{"compound": "1T-SiTe₂", "space_group": "#164", "method": "r2SCAN+D4", "modulus of rigidity [GPa]": 11, "Young's modulus (Y) [GPa]": 30}
{"compound": "rock-salt AlN", "system": "temperature: 300, grain: 20", "experiment": "AlN (wurtzite, P63mc): thermal conductivity 2.85 W/(cm K) (300 K, highest measured value)", "method": "Boltzmann equation in r2SCAN", "directionally averaged lattice thermal conductivity κ_L at 300 K from the r2SCAN phonon BTE [W/m-K]": 75.32, "smallest principal value of the lattice thermal conductivity tensor at 300 K from the Boltzmann transport equation with r²SCAN [W/m-K]": 75.32, "κ_L anisotropy (max/min) at 300 K from the r²SCAN phonon BTE": 1.00, "mean fractional phonon linewidth at T = 300 K from r²SCAN Boltzmann transport calculations [%]": 0.81, "Wigner coherence term as a fraction of the total lattice thermal conductivity at 300 K (r2SCAN, Boltzmann transport) [%]": 0.81, "r2SCAN orientationally averaged lattice thermal conductivity κ_lat for 20 nm grains at 300 K [W/m-K]": 22.6}
{"compound": "rhombohedral KBiS₂", "space_group": "#166", "experiment": "volume 27.18 Å³/atom (293 K, diffraction)", "method": "r2SCAN+rVV10", "mean atomic volume [A^3/atom]": 26.8}
{"compound": "BiScGe2Te6", "space_group": "R3", "method": "r2SCAN+rVV10", "ρ_calc [g/cm3]": 5.94, "signed distance to the hull of all other phases (positive above) [meV atom⁻¹]": -16, "cohesive energy per atom [eV/atom]": 3.47}
{"compound": "trigonal Sr₂LaO₃", "space_group": "#164", "method": "r2SCAN+rVV10", "ρ_calc [g/cm3]": 5.93, "signed distance to the hull of all other phases (positive above) [meV atom⁻¹]": 45, "cohesive energy per atom [eV/atom]": 5.81, "density of states at the Fermi level [per eV per atom]": 0.22}
{"compound": "O3-NaScO₂", "method": "DFT (r2SCAN)", "electronic contribution to the dielectric constant from r2SCAN": 3.56}
{"compound": "cubic Fe₅Co₂₄", "space_group": "#217", "method": "DFT (r2SCAN)", "mean atomic volume [A^3/atom]": 11.0}
{"compound": "orthorhombic CdZnTeI₂", "space_group": "#44", "method": "hybrid DFT (HSE06)", "calculated minimum direct energy gap [eV]": 2.59}
{"compound": "trigonal Cs₁₄Rb₄O₇", "space_group": "#147", "system": "wavelength: 633, thickness: 10", "method": "DFT (r2SCAN)", "lowest plasma energy E_p over electric-field directions [eV]": 0.42, "E_p,mid/E_p,max of the three principal plasma energies": 1, "width of the transparency window above the lowest plasmon [eV]": 0.00, "reflectance R at λ = 633 nm [%]": 29, "−ε_1/ε_2 at 633 nm": 0.21, "lightness L*": 50}
{"compound": "BaSe3", "space_group": "P-421m", "system": "temperature: 600, bands: hse06, carriers: electrons, doping: 19", "method": "AMSET without the carriers' screening of phonons (r2SCAN's bands fitted to HSE06's, with spin-orbit coupling)", "Seebeck coefficient calculated with AMSET at 600 K and an electron concentration of 10¹⁹ cm⁻³ [uV/K]": -371, "AMSET-calculated power factor (PF) at 600 K, maximised over electron concentration [μW/(cm K²)]": 5.9, "peak n-type thermoelectric power factor S²σ at 600 K along the most favorable axis, from AMSET [μW/(cm K²)]": 8.4, "best-to-worst-axis S²σ ratio at 600 K from AMSET, at the electron concentration that maximizes the best-axis S²σ": 1.5, "peak dimensionless figure of merit for electron carriers at 600 K with an assumed phonon thermal conductivity κ_ph": 0.26}
{"compound": "monoclinic NO₂F(112̄) surface", "space_group": "#9", "method": "r2SCAN+rVV10", "E_surf [J m⁻²]": 0.12}
{"compound": "rhombohedral NiCr₂GeO₆", "space_group": "#146", "system": "temperature: 300", "method": "Boltzmann equation in r2SCAN+U", "remark": "without scattering by spins", "r2SCAN+U direction-averaged lattice thermal conductivity κ_L at 300 K [W/m-K]": 23.7, "lowest directional κ_L at 300 K (r2SCAN+U, phonon BTE) [W/m-K]": 23.61, "κ_lat anisotropy ratio (max/min) at 300 K from BTE calculations using r2SCAN with a Hubbard U correction": 1.02}
{"compound": "tetragonal Y₄TeSe₃", "space_group": "#139", "method": "r2SCAN+rVV10", "mean atomic volume [A^3/atom]": 25.1}
{"compound": "tetragonal TiMo₇", "space_group": "#123", "method": "DFT (r2SCAN)", "magnetic moment [μB per atom]": 0.00}
{"compound": "monoclinic Cu₂NiO₂", "space_group": "#15", "method": "r2SCAN+U", "Λ_50 (r2SCAN+U phonon BTE, 300 K) [nm]": 15.1, "four-phonon scattering fraction for heat-carrying modes at 300 K from the Boltzmann transport equation with r2SCAN+U [%]": 16.5}
{"compound": "MgGaSiAs3", "space_group": "Cc", "method": "hybrid DFT (HSE06)", "calculated bandgap energy [eV]": 1.81}
{"compound": "Cd4Mn8Se3S9", "space_group": "P-4m2", "method": "hybrid DFT (HSE06)", "calculated minimum direct energy gap [eV]": 2.06}
{"compound": "monoclinic Tl₄TiSnO₆", "space_group": "#11", "method": "r2SCAN+U", "E_form [eV/atom]": -1.69}
{"compound": "orthorhombic Sm₃RhO₇", "space_group": "#63", "method": "DFT (r2SCAN)", "mean atomic volume [A^3/atom]": 13.3}
{"compound": "monoclinic YSiHBrF₃", "space_group": "#10", "method": "DD-r2SCANH with spin-orbit coupling", "energy by which the lowest direct gap exceeds the band gap with the DD-r2SCANH functional [eV]": 0.00}
{"compound": "monoclinic Y₇ScO₁₂", "space_group": "#15", "method": "DFT (r2SCAN)", "bulk modulus B [GPa]": 151}
{"compound": "trigonal La₂AlI₃(0001) surface", "space_group": "#164", "method": "DFT (PBEsol)", "workfunction [eV]": 3.83}
{"compound": "monoclinic Ti₂SnO₆(201) surface", "space_group": "#12", "method": "DFT (r2SCAN)", "E_surf [J m⁻²]": 0.74}
{"compound": "hexagonal LiPtGa", "space_group": "#194", "method": "DFT (r2SCAN)", "ρ_calc [g/cm3]": 10.36, "cohesive energy per atom [eV/atom]": 4.10, "density of states at the Fermi level [per eV per atom]": 0.30}